According to AM05, AsSbSTe2 (Imm2) has a computed VBM–CBM gap of 0.00 eV.
At the DFT (PBEsol) level, CrCo2Ge (P4/mmm) (-1.6% biaxial strain in the (110) plane) shows a computed VBM–CBM gap of 0.00 eV.
According to HSE06 hybrid DFT, ordered Cd0.875Zn0.125Se0.125Te0.875 (R3m) (+2% biaxial strain parallel to (0001)) has a computed VBM–CBM gap of 1.22 eV.
According to SOGGA, Li2MnZrSe4 (P2/m) (AFM, alternating (100) planes) has a computed VBM–CBM gap of 0.00 eV.
At the HSE06 hybrid DFT level, PtCuNi (P3m1) shows a computed VBM–CBM gap of 0.00 eV.
According to HSE06+D3(BJ), Ge3SSe3Te2 (P3m1) (ε_biax = -3.6% in the (0001) plane, all other strains zero) has a computed VBM–CBM gap of 0.00 eV.
At the optB88-vdW level, Ga2Al4As5P (P3m1) shows a computed VBM–CBM gap of 1.13 eV.
At the DFT (PBEsol) level, HfGe2 (hafnium digermanide) (P6/mmm) shows a computed VBM–CBM gap of 0.00 eV. As measured, HfGe2 (Cmcm) has a band gap of 0 eV (a metal, no gap).
At the MS0 level, Fe3C (iron carbide) (P6_322) (-1.5% biaxial strain parallel to (0001)) shows a computed VBM–CBM gap of 0.00 eV. As measured, unstrained Fe3C (Pnma) has a band gap of 0 eV (a metal, no gap).
According to mBEEF, Mn2W5 (C2/m) has a computed VBM–CBM gap of 0.00 eV.
At the WC level, Ga5InN6 (P2/m) (at the lattice parameters of Sc5InN6) (remark: doubtful: a control may not isolate what it is meant to, or may not be quite as described) shows a computed VBM–CBM gap of 0.00 eV.
According to DFT (PBEsol), Ag3SO4F (P-43m) (-3.6% biaxial strain parallel to (001)) has a computed VBM–CBM gap of 0.47 eV.
According to r2SCAN meta-GGA, Li3CrH6 (C2/m) has a computed VBM–CBM gap of 2.85 eV.
At the DFT (PBEsol) level, Ni4Zn5 (I4/mmm) shows a computed VBM–CBM gap of 0.00 eV.
At the HSEsol level, TlHBr2 (I4/mcm) (+3% shear, axes [110] and [001]) shows a computed VBM–CBM gap of 3.31 eV.
According to r2SCAN meta-GGA, Au3AgBi2In2 (Fmmm) has a computed VBM–CBM gap of 0.00 eV.
According to r2SCAN meta-GGA, Y3Sc3C2 (C2/m) (ordered C2/m structure with 50% unlike-atom pairs) has a computed VBM–CBM gap of 0.00 eV.
According to WC, Li2O (Pnma) has a computed VBM–CBM gap of 5.73 eV. Measurements on Li2O (Fm-3m) find a band gap of 8.0 eV.
According to GW (G0W0 from PBE), C14H14N4O4 (P-1) (at 1 GPa) has a computed VBM–CBM gap of 4.08 eV.
At the r2SCAN meta-GGA level, AgCu2Al (Pm) (under uniaxial strain of -1.2% in the [010] direction) shows a computed VBM–CBM gap of 0.00 eV.
At the HSE06 hybrid DFT level, ordered Ta0.5Nb0.5B2 (Cmmm) shows a computed VBM–CBM gap of 0.00 eV.
At the HSE06 hybrid DFT level, ZnHg3Te4 (Amm2) shows a computed VBM–CBM gap of 0.32 eV.
At the HSE06 hybrid DFT level, Lu2NiZnO6 (C2/m) shows a computed VBM–CBM gap of 2.44 eV.
At the r2SCAN meta-GGA level, FeCo3Si2 (Cm) (ordered Cm structure with 38% unlike-atom pairs) (remark: doubtful: the cell isn't fully relaxed) shows a computed VBM–CBM gap of 0.00 eV.
According to HISS, Cu3AuSn6 (R-3m) has a computed VBM–CBM gap of 0.00 eV.
According to AM05, KAgCl3 (R-3c) (started as R-3c) has a computed VBM–CBM gap of 0.00 eV.
According to HSE06 hybrid DFT, GaB2N2As (Fmm2) has a computed VBM–CBM gap of 1.54 eV.
According to HSE06 hybrid DFT, Sr2TiBiSe6 (R-3) has a computed VBM–CBM gap of 0.00 eV.
At the DFT (PBEsol) level, In5GaN3As3 (Cm) shows a computed VBM–CBM gap of 0.00 eV.
At the DSH level, ordered W0.5Mo0.5AsBr (P3m1) (-2% biaxial strain parallel to (0001)) shows a computed VBM–CBM gap of 0.93 eV.
According to B3PW91, Hg3Zn3S4Se2 (P3m1) (under uniaxial strain of +1.5% in the [11-20] direction) has a computed VBM–CBM gap of 1.02 eV.
At the CAM-B3LYP level, KPH (P1) (+3% [100] uniaxial strain, lateral dimensions fixed) shows a computed VBM–CBM gap of 5.58 eV.